## CsCl-type VRu
r²SCAN+SOC results
volume: 13.3 Å3/atom
measured: volume = 13.37 Å³/atom (diffraction)

## Hf2CrN3 (hafnium chromium nitride) (Immm)
MACE-MPA-0 (machine-learned potential) results
lowest zone-center optical phonon frequency (negative if imaginary): 105.7 1/cm